DFT results

- 3C-SiC: DFT-PBE energy relative to the Cm phase -627.0 meV/atom
- tetragonal LiBe₂SnGe in No. 129: PET-OMAD-S (machine-learned potential) C44 15.84 GPa
- Sn5Zn3S7Se in P3m1: PET-OMat-S (machine-learned potential) cell volume per atom 29.3 Å³ per atom
- NaCl-type InTe, +1% biaxial strain in the (001) plane, other dimensions held: DFT-r2SCAN softest optical mode frequency at q = 0 (negative if unstable) 70.69 cm^-1
- BaCuF4 in Cmc21, -1% uniaxial strain along [100]: DFT-PBEsol longest Cu–neighbour distance in the first coordination sphere 2.161 Å
- InN, -0.75% uniaxial strain along [1-100]: DFT (LDA) strain energy 0.410 meV/atom, uniaxial stress (tension positive) -1.162 GPa
- monoclinic InB₃O₆ in No. 5: DFT-PBE calculated density 3.245 g/cc, mean NN distance 1.453 Å, a-axis length 6.208 Å, lattice parameter b 6.095 Å, c lattice constant 6.583 Å, conventional-cell β 91.84 deg
- HfSnO4 in R-3m: DFT-PBEsol E_form -2.58 eV/atom
- orthorhombic ordered Sn₀.₂₅Ge₀.₇₅S₀.₂₅Se₀.₇₅ in No. 25: PET-OMat-S (machine-learned potential) E_form -0.26 eV/atom
- hexagonal Ta₅P₆ in No. 193: PET-OMAD-S (machine-learned potential) (remark: without LO-TO splitting) highest Γ-point phonon frequency 423 cm^-1
- orthorhombic LiPbAlAs₂ in No. 47: DFT-PBEsol cell volume per atom 25.7 Å³ per atom
- tetragonal MoO₂, at 5 GPa, started as Pnnm: DFT-PBE computed band gap 0.00 eV
- coesite (SiO2) in C2/c, +1.5% biaxial strain in the (001) plane: HSE06@PBE computed direct band gap 7.707 eV [observed: unstrained SiO2 (P42/mnm): optical gap 8.75 eV (single crystal, 290 K, optical absorption threshold)]
- cubic Cu₂O in No. 224, +4.5% biaxial strain in the (001) plane: DFT-PBE (remark: without LO-TO splitting) highest Γ-point phonon frequency 604 cm^-1 [observed: unstrained Cu2O (cuprite, Pn-3m): highest zone-centre phonon 605 cm⁻¹ (single crystal, infrared reflectance with Kramers-Kronig transformation)]
- Fe3CoPtNi in P4mm, -1% biaxial strain in the (001) plane: revPBE electronic density of states near the Fermi level (within about 0.2 eV) 0.899 states/eV per atom, spin polarisation in the vicinity of the Fermi level -64.69 %, maximum spin magnetic moment on a single atom 2.777 μ_B
- monoclinic HfTi₂VSi₈ in No. 6: rVV10 electronic density of states near the Fermi level (within about 0.4 eV) 0.417 states/eV per atom
- RbBr2F in P4/mmm: PET-MAD-S 1.6 (machine-learned potential) modulus of rigidity (Hill average) 5.69 GPa, Young's modulus (Voigt–Reuss–Hill average) 15.63 GPa, C11 29.85 GPa, C12 9.63 GPa, C13 8.19 GPa, C33 95.46 GPa
- monoclinic W₂NbCN₂ in No. 8, Cm order with 67% unlike pairs: DFT-PBEsol (remark: doubtful: it includes the strain energy of another functional's geometry) ΔE vs. Pm order 11.48 meV/atom
- Sr2TiSnO6 in Fm-3m, on the lattice of Sr2ZrSnO6: DFT-PBEsol (remark: without LO-TO splitting) highest Γ-point phonon frequency 712 cm^-1
- tetragonal V₂H in No. 141, -1% biaxial strain in the (001) plane: LAK electronic density of states near the Fermi level (within about 0.4 eV) 0.641 states/eV per atom
- Zn2SeTe in R3m: DFT-PBEsol softest optical mode frequency at q = 0 (negative if unstable) 45.16 cm^-1
- cubic ordered LiBr₀.₇₅Cl₀.₂₅ in No. 221, +1.12% shear strain between [001] and [110]: DFT-PBEsol conduction-band effective mass 0.37 m₀
- orthorhombic NbMoN₂ in No. 44, +3% biaxial strain in the (001) plane: DFT-PBEsol computed band gap 0.00 eV
- cubic La₂FeAlO₆ in No. 225, at 7.5 GPa: DFT-r2SCAN cell volume per atom 11.1 Å³ per atom